Calculated properties

Formula  Space group  System  lab value  Functional  Remark  Result
Al2Ga4BAs7  R3m, No. 160  -  -  MS-B86bl  doubtful: it includes the strain energy of another functional's geometry  E_form -0.27 eV per atom
Co5Nb  P-62m, No. 189  -  -  LDA (VWN)  -  net magnetic moment μ 0.60 μB/atom
B-V2O5  -  +1.5% biaxial strain in the (010) plane  -  PET-OMat-S (machine-learned potential)  -  energy difference ΔE with respect to the unstrained lattice 3.462 meV per atom; average in-plane normal stress (+ tensile, − compressive) 3.463 GPa
4H-GeC  -  -  -  GLLB-SC  -  calculated minimum direct energy gap 4.156 eV
Ti4InC2Se  P-6m2  -  -  DFT-PBEsol  -  resistivity ρ at 300 K 16.3 μΩ cm
Zn2CuSi  Pmm2, No. 25  on the lattice of CuZn2Al  -  DFT-PBEsol  doubtful  average v_F 8.522 10⁵ m/s
sinoite (Si2N2O)  -  +3% biaxial strain in the (001) plane  -  DFT-r2SCAN  -  longest Si bond length in the first coordination shell 1.755 Å; strain perpendicular to the (001) plane -1.037 %
WC-type VN  P-6m2  -  VN (Fm-3m): Poisson's ratio = 0.256 (film, VRH average of measured elastic constants)  DFT-PBEsol  -  stiffness matrix element C33 952.3 GPa; stiffness matrix element C44 297.0 GPa; frequency of the highest optical mode at Γ in the computed cell 636.5 cm^-1; Poisson's ratio (Voigt–Reuss–Hill average) 0.193; longitudinal wave velocity of the polycrystalline aggregate 10.68 km s⁻¹; v_t (polycrystal) 6.584 km s⁻¹
V3S4Se2  P3m1, No. 156  -  -  LAK  -  D(E) averaged from about 0.2 eV below to about 0.2 eV above E_F 0.439 states/eV per atom; spin polarization ratio near the Fermi energy 86.92 %; largest on-site spin moment 1.242 μ_B
GaMgLiO3  Imm2, No. 44  -  -  PBEsol on HSE06 bands + SOC  -  directionally averaged electron mobility at 300 K 238.6 cm2/V·s
Pt2Ir2Ba4C3N  Fmmm, No. 69  -  -  DFT-PBEsol  doubtful: two programs disagree under PBEsol  E_form -0.23 eV per atom
SnNi4Ag  F-43m, No. 216  on the lattice of AgCu4Sn  -  TM  -  D(E) averaged from about 0.2 eV below to about 0.2 eV above E_F 1.148 states/eV per atom